rock-salt chromium nitride in Fm-3m, cubic, (110) surface plane, 8.6 Å thick layer / DFT (PBEsol) (remark: not the ground state; doubtful: the cells may be in different spin or electronic states, so their differences needn't come from the stated change) / density of states within about 0.2 eV of the Fermi level: 0.901 states/eV per atom / spin polarisation near the Fermi level: 9.90 % / largest spin moment on one atom: 1.679 μB
C15 Pt2Sr / r2SCAN meta-GGA / lattice constant a: 7.827 Å; vs observed: a = 7.777 Å (powder)